When Hf2ZrNi (space group P4/mmm) is calculated with r2SCAN, the resistivity times mean free path, ρλ (in the basal plane) is 12.05 10⁻¹⁶ Ω m² and the resistivity times mean free path, ρλ (along c) is 11.91 10⁻¹⁶ Ω m².
When BaPdTe (space group F-43m) is calculated with PBEsol, the energy of formation is -0.98 eV/atom.
We ran PBEsol on triclinic LiAgAl2Se3Te (space group P1) and found that its bulk modulus is 45 GPa.
When In4SnO8 (space group C2/m) is calculated with LDA (remark: doubtful), the hole mass (harmonic mean over directions) is 3.585 m_e.
When orthorhombic ordered Ga1.5Al0.5AsN (space group Cmm2) is calculated with WC (remark: doubtful: it includes the strain energy of another functional's geometry), the energy of formation is -0.33 eV/atom.
When V2Pd8NiRu (space group C2/m) (+1.6% uniaxial strain along [010]) is calculated with PET-OMat-S (machine-learned potential) (remark: without LO-TO splitting), the top optical phonon is 230 cm-1.
When Ti5Ga (space group Cmmm) (+1% uniaxial strain along [001]) is calculated with HSE06, the density of states within about 0.2 eV of the Fermi level is 0.886 states/eV per atom.
When ZnNiSb (space group F-43m) is calculated with PBEsol, the phonon-limited resistivity at 300 K is 7.7 μΩ cm.
When rhombohedral CuNO3 (space group R-3c) is calculated with PBEsol, the lowest optical phonon at the zone centre (negative if imaginary) is 108.3 cm⁻¹.
We ran WC on TiBiS2 (space group P-6m2) and found that its calculated band gap is 0.00 eV.
We ran PET-OMAD-S (machine-learned potential) on ZnAlPSe (space group R3m) (+1.6% biaxial strain in the (0001) plane) and found that its energy relative to the unstrained cell is 5.148 meV/atom and its mean in-plane stress, positive in tension is 2.360 GPa.
We ran RS-DDH on Sc2S3 (space group R-3c) (-0.8% biaxial strain in the (11-20) plane) and found that its calculated smallest direct gap is 2.719 eV. Measurements on Sc2S3 (Fddd) find an optical gap of 2.53 eV (at an unstated temperature, by diffuse reflectance, on a powder).
We ran PBEsol on orthorhombic ordered RaCu2As0.5P1.5 (space group Amm2) and found that its volume is 19.8 Å³/atom.
We ran GAM on cubic Ti3AlC (space group Pm-3m) (remark: without LO-TO splitting) and found that its top optical phonon is 660 cm-1.
We ran r2SCAN on CsNO3 (space group Pmmn) and found that its energy of formation is -1.07 eV/atom. In the lab, CsNO3 (P31) shows a formation enthalpy of -118.11 kcal/mol (298 K).
When tetragonal ordered Sr2Zn0.5Mg0.5 (space group P4/mmm) is calculated with r2SCAN, the density of states within about 0.2 eV of the Fermi level is 0.911 states/eV per atom.
We ran r2SCAN on tetragonal Sn2MnO4 (space group P42/mbc) (remark: not the ground state; without LO-TO splitting) and found that its top optical phonon is 642 cm-1.
We ran r2SCAN on MoSi2-type Cr2Al (+0.8% biaxial strain in the (110) plane) and found that its density of states within about 0.2 eV of the Fermi level is 0.785 states/eV per atom, its mean Fermi velocity is 3.002 10⁵ m/s, its energy relative to the unstrained cell is 1.925 meV/atom and its mean in-plane stress, positive in tension is 3.071 GPa.
When cubic LiSr4B3N6 (space group Im-3m) (on the lattice of LiCa4B3N6) is calculated with HSE06, the mean distance to the nearest neighbour is 1.737 Å and the mean distance from the Sr site to its 6 nearest neighbours is 2.551 Å.
When NbWSe2Te2 (space group P-6m2) is calculated with r²SCAN+rVV10, the calculated band gap is 0.00 eV.
We ran AM05 on tetragonal Ti6Mo2Cu3Ni (space group I4mm) (remark: doubtful: it includes the strain energy of another functional's geometry) and found that its energy of mixing from Ti3MoCu2 and Ti3MoNi2 in the P4/mmm structure is 2.181 meV/atom.
When trigonal In4NPAs2 (space group P3m1) (+3% biaxial strain in the (10-10) plane) is calculated with SevenNet-0 (machine-learned potential) (remark: without LO-TO splitting), the top optical phonon is 442 cm-1.
We ran PET-OMAD-S (machine-learned potential) on trigonal Cs2LiRhBr6 (space group P-3m1) and found that its bulk modulus is 11 GPa.
We ran optB88-vdW on rhombohedral Pt5Pd3 (space group R-3m) and found that its energy of formation is -0.03 eV/atom.